Calculated properties

HSE06@PBE predicts that a sheet of 2H-SnS2 (P-3m1) (3 layers) has an ionization potential (IP) of 7.23 eV. In the lab, SnS2 (P-3m1) shows an ionisation energy of 6.44 eV (single crystal, 300 K, slight surface contamination, possible band bending, XPS).

DFT (PBE) predicts that the (11-20) surface of Ga2AlP3 (P3m1) (7.7 Å film) has an ionization potential (IP) of 5.50 eV.

PBE+D4 gives a two-dimensional crystal of Cl1 Cu1 Te2 (P21/c) (1 layer) an ionization potential (IP) of 5.00 eV.

DFT (PBE) gives a (010) slab of lautite (CuAsS) (3.8 Å film) an ionization potential (IP) of 4.90 eV.

DFT (PBE) gives a (0001) slab of corundum-type gallia (6.7 Å film) an ionization potential (IP) of 7.17 eV.

rev-vdW-DF2 gives a (010)-oriented film of In1 N3 Sc1 Y1 (about 7 Å thick (on the ordered crystal's own axes), with Ga for the outermost Y) an ionization potential (IP) of 4.88 eV.

DFT (PBE) gives the (10-11) surface of Rb2CO3 (P63/mcm) (6.1 Å film) an ionization potential (IP) of 3.19 eV.

HSE06@PBE gives the (10-10) surface of wurtzite ZnO (P63mc) (8.5 Å film) an ionization potential (IP) of 7.36 eV. Experimentally, the (10-10) surface of ZnO (P63mc) has an ionisation energy of 8 eV ((10-10) face).

DFT (PBEsol) gives the (11-20) surface of In2GaAlP4 (P3m1) (4.0 Å film) an ionization potential (IP) of 5.65 eV.

hybrid DFT (HSE06) gives a two-dimensional crystal of Ge2 Sb1 Sc1 Se5 (P3m1) (1 layer) (remark: doubtful) an ionization potential (IP) of 6.39 eV.

MS2 predicts that a (10-10) slab of wurtzite magnesium monoxide (11.4 Å film) has an ionization potential (IP) of 5.47 eV. Experiment gives MgO (Fm-3m) an ionisation energy of 6.7 eV (MIES).

SCAN gives a (100) slab of Al2 As3 In1 (I-4m2) (6.2 Å film) an ionization potential (IP) of 5.31 eV.

DFT (r2SCAN) predicts that a two-dimensional crystal of Bi5 Sb1 Se7 Te2 has an ionization potential (IP) of 5.94 eV.

HSE06@PBE gives a (001) slab of ordered Ge0.5Si0.5O2 (P21) (7.0 Å film) an ionization potential (IP) of 9.50 eV.

DFT (PBE) gives a two-dimensional crystal of ordered In0.75Ga0.25Se (remark: doubtful) an ionization potential (IP) of 5.96 eV.

DFT (PBE) gives a (0001) slab of Ca1 Mg2 Sb2 (P-3m1) (15.2 Å film) an ionization potential (IP) of 3.93 eV.